TaVSe$_{5}$ (#2) by PET-OMAD-S (machine-learned potential) -> atomic volume 20.8 Å3/atom
La$_{3}$Ir$_{7}$Pd$_{2}$ (#166) by DFT (PBEsol) -> atomic volume 18.1 Å3/atom
Hf$_{2}$PdP (#63) by DFT (PBEsol) -> atomic volume 18.1 Å3/atom
Se (selenium) (#136), at 4 GPa by rev-vdW-DF2 -> atomic volume 22.2 Å3/atom [experimental value: Se (P21/c) at ambient pressure: volume 29.81 Å³/atom (299 K, diffraction)]
ErTiSi (#129) by DFT (r2SCAN) (remark: doubtful: the run may have ended in a false, metastable or unconverged electronic or spin state) -> atomic volume 20.6 Å3/atom
Ti$_{3}$S$_{4}$SeTe (#156), at 8 GPa by r2SCAN+D3(BJ) -> atomic volume 18.0 Å3/atom
Zr$_{6}$CN$_{5}$ (#12), -2% [010] uniaxial strain by SevenNet-0 (machine-learned potential) -> atomic volume 12.4 Å3/atom
Ru$_{2}$PtAl$_{3}$ (#123) by mBEEF -> atomic volume 13.3 Å3/atom
Nb4Ta3Mo2 (P-3m1), at 6 GPa by DFT (PBEsol) -> atomic volume 16.5 Å3/atom
SO$_{2}$ (sulphur dioxide) (#41) by DFT-LDA -> atomic volume 13.9 Å3/atom [experimental value: volume 18.45 Å³/atom (143 K, diffraction)]
VNi (#51) by DFT (r2SCAN) -> atomic volume 11.6 Å3/atom
MgTiCl6 (P-3) by DFT (r2SCAN) -> atomic volume 24.4 Å3/atom
Fe$_{9}$CoPt$_{2}$ (#12), +1.5% equibiaxial strain in (001) by EAM (force field) -> atomic volume 11.7 Å3/atom
YbNi$_{2}$Ge$_{2}$ (#139), +3% [001] uniaxial strain by DFT (r2SCAN) -> atomic volume 16.0 Å3/atom
Ta$_{2}$CoIrSi$_{2}$ (#115) by hybrid DFT (HSE06) -> atomic volume 15.8 Å3/atom
NiGe$_{2}$P$_{3}$ (#8) by DFT (PBEsol) -> atomic volume 18.3 Å3/atom